Calculated properties

gas-phase reaction RuBr3 + SiH4 → RuHBr2 + SiH3Br by transition-state theory on PBE0-D3(BJ) (remark: not checked against measurements; oxidative addition wasn't searched) → log10 k_eff (s⁻¹) per molecule at 100 Pa co-reactant pressure and 200 °C 3.6, log10 k_eff (s⁻¹) per molecule at 100 Pa co-reactant pressure and 300 °C 3.5, log10 k_eff (s⁻¹) per molecule at 100 Pa co-reactant pressure and 400 °C 3.4
NbC (niobium carbide) (Fm3̄m, #225), (110) facet, 15.8 Å slab, relaxed in the 1×1 cell, cut between atomic planes 1.58 Å apart, with Nb and C outermost on both sides by r2SCAN meta-GGA (remark: may depend on the slab's thickness; r2SCAN probably overstates the clean faces' magnetism) → WF 3.75 eV; vs expt.: NbC (Fm-3m): work function 4.1 eV
amorphous In-Ga-Zn oxide (In:Ga:Zn = 10:1:1), In atom (bonded to 5 O; to 4 O without the defect; 3.53 Å from the defect) at interstitial H (charge -1; as H on metal; nearest metals In at 1.8 Å, In at 1.8 Å, In at 3.2 Å, In at 3.3 Å and In at 3.5 Å) by r2SCAN meta-GGA (remark: such values missed their lab check, which had only other elements; a learned potential made the glass; usually not the lowest form at this charge; includes a lasting rearrangement of the glass) → quadrupole coupling constant C_Q of ¹¹⁵In 127 MHz, EFG asymmetry parameter η 0.49
gaseous ZnEt(vinyl), name: ethyl(vinyl)zinc by binary-encounter-Bethe (BEB) theory on Hartree-Fock orbitals with an ωB97M-V threshold (remark: not checked against measurements) → total electron impact ionisation cross-section at 10 eV 0.176 Å², total electron impact ionisation cross-section at 12 eV 0.877 Å², total electron impact ionisation cross-section at 15 eV 2.30 Å², total electron impact ionisation cross-section at 20 eV 5.18 Å², total electron impact ionisation cross-section at 30 eV 9.29 Å², total electron impact ionisation cross-section at 50 eV 12.7 Å²
gas-phase silylation Ti(N(CH3)2)3Cp + Si2H6 → Ti(N(CH3)2)2(SiH3)Cp + SiH3N(CH3)2 by ωB97M-V//ωB97X-D3(BJ) → transmission coefficient κ (Eckart tunneling, highest TS, 100 °C) 1, transmission coefficient κ (Eckart tunneling, highest TS, 200 °C) 1, transmission coefficient κ (Eckart tunneling, highest TS, 300 °C) 1, transmission coefficient κ (Eckart tunneling, highest TS, 400 °C) 1
amorphous Si3N4 with 4.3 NH2 and 4.3 NH per nm², carrying the product of Ru(dmbd)(CO)3 → Ru(dmbd)(CO)2* + CO, reaction Ru(dmbd)(CO)2* + H2 → Ru(dmbd)(CO)2(H2) (which leaves the surface), 1.16 nm² cell by optB88-vdW//r2SCAN+rVV10 (remark: not checked against measurements; its edge-sharing tetrahedra may be unusually reactive; one patch of a glass that a learned potential made; the slab has a lower form) → activation barrier from the adsorbed state 1.07 eV, TS energy relative to separated reactants 0.97 eV, adsorbed-product state energy with respect to the isolated reactants 0.47 eV, ΔE, separated reactants → separated products 1.25 eV, E_des of the gaseous product 0.78 eV
ZnTe (zinc telluride), Hf on the Zn site (HfZn) by G₀W₀@r2SCAN + r2SCAN+rVV10 relaxation energies (remark: spin-orbit coupling matters here, and is left out; less sure for a partly filled d or f shell; a charge may not be stable; not converged with the cell's size; not checked against measurements) → (−/2−) CTL above the VBM 2.42 eV
SiHCl₂ adsorbate on Ru/Si-terminated RuSi(110) in the CsCl structure by RPBE//rev-vdW-DF2 (remark: the same calculation in rev-vdW-DF2 missed its lab check) → formation energy taking HCl(g), SiH₄(g) and H₂(g) as reference states -2.16 eV
SiOCH-capped IrAl(110) in the CsCl structure, thin cap generated by melt-quench, layer of 54 atoms per nm², mean of 2 samples, 101 Å² surface cell by r2SCAN + Boltzmann transport (remark: this method missed its lab check on pure metals; a learned potential made the layer; a wider cell would probably scatter more) → diffuse scattering fraction 1 - p (0 for specular scattering) 0.407, one surface's contribution to (ρ − ρ0)d in a thick film, averaged over all current directions 17.67 μΩ cm nm, surface-scattering contribution to the resistivity–thickness product per surface, thick-film limit, current along [001] 9.89 μΩ cm nm, surface-scattering contribution to the resistivity–thickness product per surface, thick-film limit, current along [11̄0] 25.19 μΩ cm nm
amorphous indium gallium zinc oxide with an atomic ratio of In:Ga:Zn = 3:2:1, In atom (neighbours O at 2.11, 2.12, 2.17, 2.17 and 2.21 Å; nearest metal Ga at 3.06 Å; 2.15 Å from the defect) at an O vacancy (charge +1; the missing O was bonded to 1 In and 2 Ga; nearest metals In at 2.1 Å, Ga at 2.2 Å, Ga at 2.4 Å, Ga at 3.2 Å and In at 3.8 Å) by HSE06 on r2SCAN geometries (remark: a learned potential made the glass; this form is never the stable one in HSE06) → s contribution to the local spin moment in the PAW sphere 0.003 electrons, p component of the local spin magnetization in the PAW sphere 0.003 electrons, spin-up minus spin-down d occupation in the atom's PAW sphere 0.002 electrons
glassy HfOF₂, reaction Hf* + 4 F* + 2 CH4(g) → Hf vacancy + HfF2(CH3)2(g) + 2 HF(g) at a top Hf atom (originally bonded to 6 F), 1.39 nm² cell by r2SCAN+rVV10 (remark: this method missed its lab check on which materials etch; one site of one small amorphous model) → ΔE_rxn per atom removed (overall reaction) 7.65 eV
reaction GeCl₂(OH₂)(g) → GeCl(OH₂)(g) + Cl(g) by B2GP-PLYP-D3(BJ)//ωB97X-D3(BJ) (remark: not checked against measurements) → bond dissociation energy (BDE) at 0 K 4.15 eV